Calculated properties

Fe2O3 (R-3c), nickel atom occupying an iron lattice site, doped with 12.5% nickel / LDA (remark: doubtful) / a: 4.691 Å / cell parameter along the c axis: 13.04 Å / mean dopant–neighbour distance over the 6 closest atoms: 1.935 Å / relative variation of the volume per atom: 0.450 %
ThCu2Ge2, (100)-oriented film, slab thickness of about 8 Å, indexed in the ordered cell, Cu atoms nearest the surface replaced with Au / PBEsol / average nearest-neighbor distance ⟨dNN⟩: 2.591 Å / out-of-plane distance between the outermost atoms: 6.732 Å / nearest-neighbour separation between a substitutional atom and the host film: 2.538 Å
(001)-oriented B20 RhGe surface, 12.1 Å thick film / LDA (remark: doubtful: it includes the strain energy of another functional's geometry) / γ_surf: 1.48 J/m²
(11-20)-oriented Co2PBr surface (P-6m2), 6.4 Å thick film / PBEsol / electronic DOS in a window of about ±0.2 eV centered on the Fermi energy: 0.930 states/eV per atom
ZnCd3Se4 (I-42m), 2D sheet, number of layers: 5 / HSE06@PBE / computed band-gap energy: 1.66 eV
(001)-oriented HfTiO4 surface (P2/c), 5.1 Å thick film / PBEsol / computed minimum direct band gap: 2.689 eV
(110)-oriented Pd surface, 6.9 Å thick film / PBEsol / workfunction: 4.84 eV; vs experimental value: work function 5.2 eV ((110) face)
MnO (R-3m), neutral Li interstitial, 28-atom cell / PBEsol / net μ_spin per cell: 0.969 μ_B / largest local magnetic moment (spin contribution): 3.770 μ_B
(10-10)-oriented 2H-GaSb surface, 7.6 Å thick film / PBE / CBM depth below vacuum: 4.03 eV; vs experimental value: GaSb (zinc blende, F-43m): electron affinity 4.06 eV
MnP, (001)-oriented film, ≈9 Å thick, P → B substitution at the outermost P sites / PBEsol (remark: doubtful: the cells may be in different spin or electronic states, so their differences needn't come from the stated change) / workfunction: 4.99 eV
CaC2 (I4/mmm), (001) surface, 12.7 Å film / r2SCAN / average nearest-neighbor distance ⟨dNN⟩: 1.683 Å / vertical distance between the film's topmost and bottommost nuclei: 10.76 Å / shortest interatomic distance d_min: 1.252 Å
TaNbP2 (Pc) / PBEsol / cell volume per atom: 15.5 Å3/atom
HfTiCSi (Pmc2_1) / PET-MAD-S 1.6 (machine-learned potential) / G_VRH: 116.3 GPa / aggregate Young's modulus Y (VRH): 287.6 GPa / Poisson's ratio from the Hill-averaged bulk and shear moduli: 0.236 / polycrystalline longitudinal sound velocity: 6.307 km/s / vt (polycrystal): 3.708 km/s / Debye temperature (elastic): 519.4 K
Ag4OF (P2/m) / SevenNet-l3i5 (machine-learned potential) / cell volume per atom: 15.3 Å3/atom
Ge2TiSiN4O2 (P1) / SevenNet-l3i5 (machine-learned potential) / G_VRH: 50.04 GPa / aggregate Young's modulus Y (VRH): 125.9 GPa / Poisson's ratio from the Hill-averaged bulk and shear moduli: 0.258
(110)-oriented B3 TiC surface, 8.3 Å thick film / LDA / ionisation energy: 3.69 eV
(100)-oriented Li3Cl2I surface (I4/mmm), 9.7 Å thick film / HSE06 (remark: doubtful: the cell's symmetry or starting geometry may have kept it from a lower structure) / CBM depth below vacuum: 1.77 eV
BaSrF2Cl2 (Imma) / LDA / cell volume per atom: 20.3 Å3/atom
hexagonal close-packed Ni / MEAM (force field) / cell volume per atom: 10.9 Å3/atom; vs experimental value: Ni (Fm-3m): volume 10.94 Å³/atom (293 K, diffraction)
wurtzite BP (P63mc), neutral P interstitial, 36-atom cell, B-rich / MACE-MPA-0 (machine-learned potential) / formation energy: 5.45 eV
Pb7S6Se (C2/m) / PBEsol (remark: doubtful) / harmonic mean of the directional hole effective masses: 0.123 m_e
(001)-oriented GeSiO4 surface (P2_1), 14.3 Å thick film / PBE / average nearest-neighbor distance ⟨dNN⟩: 1.667 Å / vertical distance between the film's topmost and bottommost nuclei: 13.99 Å / shortest interatomic distance d_min: 1.634 Å
Ta3Nb3HgSn (R3) / PBE / electronic DOS in a window of about ±0.4 eV centered on the Fermi energy: 1.176 states/eV per atom / mixing enthalpy with respect to Pm-3 Nb6HgSn and Pm-3 Ta6HgSn: -3.277 meV/atom
ZnCdGeSiO6 (R3) / rSCAN (remark: doubtful) / harmonic mean of the directional hole effective masses: 2.658 m_e
MnGa2S4 (I-4), neutral gallium-site vacancy (site 1 of 2), 35-site supercell, all Δμ = 0 relative to the elemental phases / PBEsol / formation energy: 3.65 eV
(11-20)-oriented wurtzite MgTe surface, 13.8 Å thick film / r²SCAN+D4 / CBM depth below vacuum: 2.88 eV
Pb3SSeTe (P3m1) / PBE / electron effective mass m*: 0.14 m_e
(100)-oriented GeSe2 surface (Fdd2), 6.9 Å thick film / PBE / γ_surf: 0.27 J/m²
B2 IrAl, neutral interstitial hydrogen, aluminum-rich, 32 atoms/cell / optB88-vdW (remark: doubtful: it includes the strain energy of another functional's geometry) / formation energy: 1.80 eV
ScTaO4 (I4_1md), tungsten atom occupying a tantalum lattice site, 1 out of 6 / PBEsol / net μ_spin per cell: 1 μ_B
antifluorite Mg2Ge (Fm-3m) / r2SCAN / a: 6.367 Å; vs experimental value: a = 6.38 Å (antifluorite, 298 K)
(10-10)-oriented TaMoN2 surface (P-3m1), 9.9 Å thick film / PBEsol / workfunction: 4.33 eV